First-principles data

With QSGW with the vertex, we obtain for RbAuCl4 (space group C2/c) (on the r2SCAN+rVV10 structure) a theoretical smallest valence-to-conduction band separation at the same k-point of 4.89 eV. With r²SCAN+D4, we obtain for cubic europium (space group Im-3m, no. 229) (remark: in the listed cell's axes, as a mean over any domains of the calculated Cmme structure) a single-crystal elastic constant C11 of 21.9 GPa, a single-crystal elastic constant C12 of 12.4 GPa, a single-crystal elastic constant C13 of 12.4 GPa, a single-crystal elastic constant C33 of 21.9 GPa, a single-crystal elastic constant C44 of 16.9 GPa and a single-crystal elastic constant C66 of 16.9 GPa. Calculations on Yb-211 (CuYb2BaO5) with PBE+D3 yield a spin contribution to the Yb magnetic moment of 0.70 μB and a spin contribution to the Cu magnetic moment of 0.27 μB. Calculations on aluminum arsenide with r²SCAN+D3 yield a K0 of 78 GPa. Measurements on AlAs (F-43m) find a bulk modulus of 77 GPa (zincblende). Calculations on euclase (BeAlSiO5H) with DFT (LDA) yield a static relative permittivity of 6.7. Experimentally, BeAlSiO5H (P21/c) has a static permittivity of 6.64 (a mean over directions, by parallel-plate capacitance, on a single crystal). With G0W0 from PBE, we obtain for ZrSeS (space group P3m1) (on the r2SCAN+rVV10 structure) a theoretical smallest valence-to-conduction band separation at the same k-point of 2.24 eV. With revPBE, we obtain for Mn2Sc Laves phase a total magnetic moment per atom of 0.08 Bohr magnetons per atom. With revPBE, we obtain for 1:2 ordered perovskite barium magnesium niobate a static relative permittivity of 79.3. When it is measured, the static permittivity is 32 (microwave measurement). With optB88-vdW, we obtain for orthorhombic tetraindium triselenide (space group Pnnm, no. 58) a heat of formation of -0.46 eV/atom. With DFT (r2SCAN), we obtain for 3R-zirconium dichloride (space group R3m, no. 160) a V/N of 22.6 Å^3/atom. Experimentally, it has a volume of 21.33 Å³/atom (diffraction). With HSE06 with spin-orbit coupling, we obtain for cubic yttrium gallium garnet (space group Ia-3d, no. 230) (structure relaxed at the r²SCAN level) a theoretical smallest valence-to-conduction band separation at the same k-point of 5.34 eV. Experiment gives Y3Ga5O12 (Ia-3d) a band gap of 6.6 eV (garnet, 298 K). With evGW0, we obtain for monoclinic thallium gallium diselenide (structure from r2SCAN with the rVV10 vdW correction) a theoretical smallest valence-to-conduction band separation at the same k-point of 2.51 eV. Calculations on cesium silver indium chloride double perovskite (space group Fm-3m, no. 225) with hybrid DFT (HSE06) yield a lattice parameter along the a axis of 10.621 Å. In experiments on it, a = 10.481 Å (cubic double perovskite (elpasolite), powder XRD). Calculations on orthorhombic samarium aluminate with RPBE yield a static relative permittivity of 21.4. Measurements on SmAlO3 (Pnma) find a static permittivity of 19. Calculations on perovskite gadolinium scandate with BLYP yield a spin contribution to the Gd magnetic moment of 6.79 μB. With revPBE+D3, we obtain for tetragonal Cu2Sc (space group I4/mmm, no. 139) a heat of formation of -0.24 eV/atom. Calculations on alpha-lithium zinc phosphate (structure from r2SCAN with the rVV10 vdW correction) with DFT (r2SCAN) (remark: of the electrons alone, at long wavelengths) yield a refractive index n of 1.61 and a refractive index anisotropy (Δn) of 0.0116. With hybrid DFT (HSE06), we obtain for orthorhombic cobalt niobate (space group Pbcn, no. 60) (structure from r2SCAN with the rVV10 vdW correction) (remark: on the structure from r²SCAN+rVV10, of the electrons alone, at long wavelengths) a refractive index n of 2.25 and a refractive index anisotropy (Δn) of 0.120. With DFT (r2SCAN), we obtain for ThSi2-type barium digermanide a cohesive energy of 3.84 eV/atom. With vdW-DF3-opt2, we obtain for rock salt cobalt(II) oxide (space group Fm-3m, no. 225) a V/N of 9.0 Å^3/atom. When it is measured, the volume is 9.71 Å³/atom (diffraction). Calculations on farringtonite trimagnesium phosphate (space group P21/c, no. 14) with optB88-vdW yield a theoretical smallest valence-to-conduction band separation at the same k-point of 5.21 eV. Calculations on cadmium telluride (structure from r2SCAN with the rVV10 vdW correction) with hybrid DFT (HSE06) (remark: on the structure from r²SCAN+rVV10, of the electrons alone, at long wavelengths) yield a refractive index n of 2.65 and a refractive index anisotropy (Δn) of 0.000. In experiments on it, the refractive index is 2.67 (below the gap). Calculations on LaVO4 (space group P21/c) with vdW-DF3-opt2 yield a V/N of 13.8 Å^3/atom. In experiments on LaVO4 (P21/c), the volume is 13.91 Å³/atom (diffraction). Calculations on B2 RuGa (space group Pm-3m) with DFT-PBEsol yield a spin contribution to the Ru magnetic moment of 0.00 μB. With revPBE, we obtain for wolframite nickel tungstate (remark: the highest of several in any direction) a longitudinal optical phonon frequency at the Γ point of 813 cm⁻¹. Calculations on trigonal Nb4Ba5O15 (space group P-3m1, no. 164) with DFT (r2SCAN) (remark: of the electrons alone, at long wavelengths) yield a refractive index n of 2.15 and a refractive index anisotropy (Δn) of 0.131. With DFT-PBEsol, we obtain for β-cadmium tellurite a heat of formation of -1.16 eV/atom. Experimentally, CdTeO3 (amorphous) has a formation enthalpy of -618 kJ/mol. Calculations on M'-YTaO4 (space group P2/c) with optB86b-vdW yield a V/N of 12.3 Å^3/atom. Measurements on it find a volume of 12.22 Å³/atom (diffraction). With PBE0, we obtain for tetragonal CuSr2O2Br2 (space group I4/mmm, no. 139) a theoretical band gap Eg of 3.45 eV. With hybrid DFT (HSE06), we obtain for Ba2YInSe5 (space group Cmc21) a lattice parameter along the a axis of 4.272 Å, a lattice constant b of 18.994 Å and a c lattice constant of 13.422 Å. As measured, it has a = 4.252, b = 18.74, c = 13.271 Å (153 K, diffraction, on the paper's own axes). With LAK, we obtain for cubic perovskite rubidium calcium fluoride a lattice parameter along the a axis of 4.442 Å. As measured, it has a = 4.452 Å. With r²SCANh, we obtain for calcite-type magnesium carbonate (remark: of the electrons alone, at long wavelengths) a refractive index n of 1.62 and a refractive index anisotropy (Δn) of 0.170. Experiment gives MgCO3 (R-3c) a refractive index of 1.65 (magnesite, orientation-averaged, visible, relative to air) and a size of the birefringence of 0.202 (magnesite, single crystal, at 589 nm).